First-principles data

At the DD-RSH-CAM with spin-orbit coupling level, IrS2 [Pnma, #62] (r2SCAN-optimized structure) shows a calculated smallest direct band-gap energy Eg,dir of 1.01 eV. When it is measured, the optical gap is 0.9 eV (300 K, direct).
At the PET-OMat (a learned potential that was trained on PBE), at its own relaxed structure and not DFT's level, δ-TiH2 [Fm-3m] shows a formation enthalpy of -0.48 eV atom⁻¹. Experiment gives TiH2 (Fm-3m) a formation enthalpy of -144 kJ/mol, or -0.497 eV/atom (cubic, 298 K).
At the PBE0 level, orthorhombic Ag2CrO4 shows an average volume per atom of 14.4 Å3/atom. Experiment gives it a volume of 13.99 Å³/atom (diffraction).
According to HSE06, bixbyite-type Tm2S3 has a formation enthalpy of -2.31 eV atom⁻¹.
According to PBE, filled skutterudite LaFe4Sb12 has an effective isotropic shear modulus μ of 57.1 GPa, a polycrystalline elastic modulus E of 141 GPa, an effective isotropic Poisson ratio of 0.231, a C11 of 190 GPa, a C12 of 35.6 GPa and a C13 of 35.6 GPa. Experiment gives LaFe4Sb12 (Im-3) a shear modulus of 57 GPa (skutterudite, 298 K, 99% dense), a Young's modulus of 141 GPa (skutterudite, 298 K, 99% dense) and a Poisson's ratio of 0.23 (skutterudite, 298 K, 99% dense).
At the PBEsol level, diopside (CaMgSi2O6) [C2/c, #15] shows an average volume per atom of 11.0 Å3/atom. Experimentally, CaMgSi2O6 (C2/c) has a volume of 10.96 Å³/atom (297 K, diffraction).
At the r2SCAN+U, at 300 K with vibrations level, zircon-type YCrO4 shows an average volume per atom of 13.3 Å3/atom. As measured, it has a volume of 13.17 Å³/atom (diffraction).
At the PBEsol, at 300 K with vibrations, on the crystal relaxed again in that level, Ta2AlC MAX phase [P63/mmc] shows an average volume per atom of 14.2 Å3/atom.